rSCAN predicts that rhombohedral B2BaO6Si in R-3 (remark: doubtful: it includes the strain energy of another functional's geometry) has an energy of formation of -2.9 eV per atom.
HSE gives hexagonal C2GeMo4Zn in P-6m2 (remark: doubtful: it includes the strain energy of another functional's geometry) an energy of formation of 0.0 eV per atom.
BEEF-vdW predicts that tetragonal calcium manganese arsenide CaMnAs in P4/nmm has an energy of formation of -0.6 eV per atom.
GGA-PBEsol gives orthorhombic magnesium cadmium zinc oxide MgCdZn4O6 in Pmm2 an energy of formation of -1.6 eV per atom.
GGA-PBEsol predicts that cubic Mg-Pt-Pd compound MgPt6Pd in Fm-3m has an energy of formation of -0.3 eV per atom.
GGA-PBEsol predicts that MnFe7N2 in I4/mmm (remark: doubtful) has an energy of formation of -0.1 eV per atom.
DFT-LDA gives cubic Ag-Sn-Bi compound AgSnBi in F-43m an energy of formation of 0.0 eV per atom.
GGA-PBEsol gives cubic strontium zinc oxide SrZn3O4 in Pm-3m an energy of formation of -1.5 eV per atom.
SCAN+rVV10 gives Ag2CdSnTe4 in I-42m an energy of formation of -0.2 eV per atom.
optB86b-vdW gives orthorhombic Nb-Ni compound NbNi5 in Cmmm an energy of formation of -0.2 eV per atom.
LAK predicts that cubic Nb-Ni compound NbNi3 in Pm-3n (remark: doubtful: it includes the strain energy of another functional's geometry) has an energy of formation of 0.0 eV per atom. In the lab, NbNi3 (Pmmn) shows a formation enthalpy of -0.3296 eV/atom (powder, calorimetry).
r²SCAN predicts that triclinic strontium aluminum gallium sulfide Sr2Al3Ga5S14 in P1 has an energy of formation of -1.3 eV per atom.
HSE gives trigonal Ti-Mo-Ru compound Ti2MoRu9 in P-3m1 an energy of formation of -0.2 eV per atom.
HSE predicts that tetragonal Ta-Cu-Ga compound TaCuGa2 in P4/mmm (remark: doubtful: it includes the strain energy of another functional's geometry) has an energy of formation of -0.2 eV per atom.
mBEEF predicts that rhombohedral SbSc2Se in R-3m has an energy of formation of -1.3 eV per atom.
HSE predicts that tetragonal Mo-Rh-Zn compound MoRh2Zn in I4/mmm (remark: doubtful: it includes the strain energy of another functional's geometry) has an energy of formation of -0.3 eV per atom.
HSE predicts that YAlSi in P-6m2 (remark: doubtful: it includes the strain energy of another functional's geometry) has an energy of formation of -0.7 eV per atom.
GGA-PBEsol predicts that tetragonal Au-Ag-Zn compound Au5AgZn in P4/mmm has an energy of formation of -0.1 eV per atom.
MACE-MPA-0 (machine-learned potential) gives GaB2As3 in Imm2 an energy of formation of 0.0 eV per atom.
r²SCAN gives tetragonal Y-Au-Ag compound Y3Au2Ag in P4/mmm an energy of formation of -0.7 eV per atom.
GGA-PBEsol predicts that orthorhombic strontium bismuth arsenide Sr4BiAs in Cmcm has an energy of formation of -0.8 eV per atom.
optB88-vdW gives hexagonal C3Ca3Se in P-6m2 an energy of formation of -0.8 eV per atom.
BEEF-vdW predicts that cubic Ti-Pd-Zn-In compound TiPdZnIn in F-43m has an energy of formation of -0.3 eV per atom.
PET-OMat-S (machine-learned potential) predicts that Pb4Zn2SeTe5 in P3m1 has an energy of formation of -0.3 eV per atom.